Calculations on SrSi4O9 in Ama2 with HSE yield a net spin moment of 0.0 μ_B/atom. Calculations on AsP14S2 in Pc with r2SCAN+rVV10 yield a net spin moment of 0.0 μ_B/atom. Calculations on SrCuRhS3 in P-31m with r²SCAN yield a net spin moment of 0.0 μ_B/atom. Calculations on In8Ge6O21(BO3)(PO4) in P1 with r²SCAN yield a net spin moment of 0.0 μ_B/atom. With r2SCAN+rVV10, we obtain for Ge4Te5 in P-3m1 a net spin moment of 0.0 μ_B/atom. Calculations on Rb2Lu2Ti3O10 in Pc with r²SCAN yield a net spin moment of 0.0 μ_B/atom. With r2SCAN+U, we obtain for Li9Mo13O24 in C2/m a net spin moment of 0.1 μ_B/atom. Calculations on RbLiO in P4/nmm with r2SCAN+rVV10 yield a net spin moment of 0.0 μ_B/atom. Calculations on Ni4GaGe3 in P21/m with r²SCAN yield a net spin moment of 0.0 μ_B/atom. With r²SCAN, we obtain for ScPb in I41/amd a net spin moment of 0.0 μ_B/atom. Calculations on Na4CuAgBi2 in C2/m with r2SCAN+rVV10 yield a net spin moment of 0.0 μ_B/atom. Calculations on AlGe2Se in P63/mmc with r2SCAN+rVV10 yield a net spin moment of 0.0 μ_B/atom. Calculations on Mg5Zn4O9 in P-3m1 with r²SCAN yield a net spin moment of 0.0 μ_B/atom. With r2SCANh, we obtain for TaW8Sb15O48 in P1 a net spin moment of 0.0 μ_B/atom. Calculations on SrCu2O4 in Pbcm with HSE yield a net spin moment of 0.0 μ_B/atom. With r²SCAN, we obtain for MgZr2Ta3C6 in C2/m a net spin moment of 0.0 μ_B/atom. Calculations on BaMg2Bi2 in P-3m1 with r²SCAN yield a net spin moment of 0.0 μ_B/atom. With r²SCAN, we obtain for ScIn2GaO6 in R3 a net spin moment of 0.0 μ_B/atom. With r²SCAN, we obtain for NiPt in Pmma a net spin moment of 0.7 μ_B/atom. When Ni0.5Pt0.5 (alloy, Fm-3m) is measured, the saturation moment per atom is 0.22 μB (average moment per atom). Calculations on Ba9Sc2Si6O24 in R-3 with r²SCAN yield a net spin moment of 0.0 μ_B/atom. With r²SCAN, we obtain for Ag2ZnSiO4 in Pc a net spin moment of 0.0 μ_B/atom. Calculations on Ta3SiB4 in P-6m2 with r²SCAN yield a net spin moment of 0.0 μ_B/atom. With r²SCAN, we obtain for V2WS4 in P-1 (remark: the magnetic order is undecided) a net spin moment of 0.2 μ_B/atom. Calculations on FeCo3Sb4 in C2/m with r²SCAN (remark: the magnetic order is undecided) yield a net spin moment of 0.0 μ_B/atom.